DFT-PBEsol run on Ti6CP5 in P2/m finished: unit-cell parameter a = 5.988 Å, cell parameter along the b axis = 3.382 Å, c lattice constant = 8.368 Å, conventional-cell β = 90.53 degrees
DFT-PBEsol run on Fe2Ni in Cmme, (110) surface, 4.6 Å film (remark: doubtful: the cells may differ in a second way, such as a distortion that only some of them made, so their differences needn't come from the stated change) finished: slab thickness d between the centres of the outermost atoms = 3.460 Å
r²SCAN+D3(BJ)-ATM run on stishovite (silica) in P42/mnm, no. 136, Sb_Si defect, 1 in 8 finished: ΔE_sub = 8.38 eV
DFT-PBE run on rock-salt scandium nitride, (0 0 1) slab, 9.0 Å film finished: ionization energy = 3.52 eV
DFT-PBE run on wurtzite gallium nitride in P63mc, no. 186, neutral V_N defect, 36-atom cell finished: mean outward displacement of first-shell atoms from the defect site = -0.048 Å, largest displacement of a host atom = 0.051 Å
DFT (LDA) run on orthorhombic BaZrO3 (barium zirconate) in Imma, no. 74 (remark: doubtful: it includes the strain energy of another functional's geometry) finished: formation energy per atom = -3.67 eV per atom; vs observed: BaZrO3 (Pm-3m): formation enthalpy = -1780 kJ/mol, or -3.689 eV/atom (298 K, Barin's thermochemical tables)
PET-OMat-S (machine-learned potential) run on monoclinic Ga5InAsSb5 in Cm, no. 8 finished: average volume per atom = 29.9 Å³ per atom
DFT (LDA) run on monoclinic MoSeTe in P21/m, no. 11 (remark: doubtful: it includes the strain energy of another functional's geometry) finished: formation energy per atom = -0.40 eV per atom
DFT-PBEsol run on cubic ordered Hf0.25Zr0.75PtGe in P-43m, no. 215 finished: average volume per atom = 19.1 Å³ per atom
DFT-r2SCAN run on monoclinic ordered Sn0.5Ge0.5Si4C in Cm, no. 8 finished: average volume per atom = 17.6 Å³ per atom
DFT-PBE run on rhombohedral chromium tribromide finished: computed energy gap = 1.41 eV; vs observed: optical gap = 1.68 eV (4.2 K, optical absorption)
MACE-MPA-0 (machine-learned potential) run on RbK2TaO8 in I-4 finished: average volume per atom = 17.0 Å³ per atom